ordered Ba0.5Sr0.5SnTe2 (space group P2/m) | WC | effective mass of electrons 0.19 m_e
Mg2CdO3 (space group P-3m1) | r²SCAN | calculated min. direct gap 2.877 eV
Nb3Ta4Mo (space group P4/mmm) | r²SCAN | electrical resistivity at 300 K 17.9 μΩ·cm
MgCu2In (space group Fm-3m) | PET-OMAD-S (machine-learned potential) | formation enthalpy -0.09 eV per atom
wurtzite GaN (space group P63mc), -2% biaxial strain in the (10-10) plane | PET-OMat-S (machine-learned potential) | volume 11.4 Å^3/atom [experiment: unstrained GaN (P63mc): volume 11.52 Å³/atom (diffraction)]
Ni3In (space group Pm-3m), +1% [110] uniaxial strain | r²SCAN+rVV10 | D(E) averaged from about 0.2 eV below to about 0.2 eV above E_F 0.686 states/eV per atom | ⟨v_F⟩ 2.967 10⁵ m/s | spin polarization near the Fermi level -64.10 % | largest atomic spin magnetic moment 0.359 μ_B | elastic strain energy 0.795 meV atom⁻¹ | longitudinal stress in uniaxial tension (+) or compression (−) 2.010 GPa
Y2SbSe (space group P4/mmm) | SCAN | D(E) averaged from about 0.2 eV below to about 0.2 eV above E_F 0.348 states/eV per atom | ⟨v_F⟩ 7.317 10⁵ m/s
CaAgPtGe2 (space group I-4m2) | HSE12s+SOC | calculated band gap 0.00 eV
cubic inverse perovskite Ca3GeO | r²SCANh | calculated band gap 0.61 eV [experiment: Ca3GeO (Imma): optical gap 0.8 eV (from a Tauc plot for a direct gap, at room temperature, by diffuse reflectance, on a pressed powder)]
BeCd2Te3 (space group P3m1) | AK13 | calculated band gap 2.20 eV
W2RuIr (space group I4/mmm) | SevenNet-l3i5 (machine-learned potential) | volume 15.2 Å^3/atom
SiO2 (space group I-4) | GGA-PBEsol (remark: without LO-TO splitting) | top zone-centre optical mode 1162 1/cm [experiment: SiO2 (P42/mnm): highest zone-centre phonon 966.2 cm⁻¹ (Raman)]
BeTe (space group P42/mnm) | HSE06+BSE | 589 nm refractive index with excitonic contributions included 2.897 [experiment: BeTe (F-43m): refractive index 2.65 (at 589 nm)]
MgGa2Se4 (space group P-42m) | GGA-PBEsol | formation enthalpy -0.74 eV per atom
Rb2YSbTe4 (space group P2/m), in the K2YSbTe4 lattice | GGA-PBEsol | lowest Γ-point phonon frequency excluding acoustic modes (imaginary reported as negative) 36.68 1/cm | ⟨ε_∞⟩ 9.487 | orientationally averaged refractive index in the long-wavelength limit 3.080
AgNi2AlO4 (space group I-42m) | GGA-PBEsol | formation enthalpy -1.12 eV per atom
ordered SiSbTe0.5Se2.5 (space group P1) | HSE06+D3(BJ) (remark: doubtful: it includes the strain energy of another functional's geometry) | enthalpy of mixing ΔH_mix from the R-3 end members SiSbTe3 and SiSbSe3 3.329 meV atom⁻¹
FePtF6 (space group R-3) | GGA-PBEsol | D(E) averaged from about 0.2 eV below to about 0.2 eV above E_F 0.292 states/eV per atom | spin polarization near the Fermi level -99.98 % | shear modulus (VRH average) 23.09 GPa | Young's modulus (Voigt–Reuss–Hill average) 54.83 GPa | stiffness matrix element C11 52.39 GPa | stiffness matrix element C12 -1.67 GPa
Ir2RhPt (space group Pmm2) | rMS-RPBEl | D(E) averaged from about 0.2 eV below to about 0.2 eV above E_F 1.034 states/eV per atom | ⟨v_F⟩ 4.556 10⁵ m/s
Nb2Pd (space group P4/nmm) | GGA-PBEsol | 300 K lattice-scattering resistivity in the basal plane 18.59 μΩ·cm | phonon-limited resistivity along the c axis at 300 K 30.76 μΩ·cm | λ 0.535 | electron mean free path at 300 K 5.580 nm
LiCaRuGa3 (space group R3m), -0.75% biaxial strain in the (0001) plane | PET-OMAD-S (machine-learned potential) | volume 17.0 Å^3/atom
PbCd3Se2S2 (space group C2), sheared by +3% between the [001] and [010] axes | HSE | calculated band gap 2.16 eV
LiMn3S4F2 (space group P-3m1), -2% [11-20] uniaxial strain | PBEsol+DMFT | calculated band gap 0.00 eV
Mg2Pb2SnS5 (space group R3m), under 2 GPa | GGA-PBEsol | volume 21.4 Å^3/atom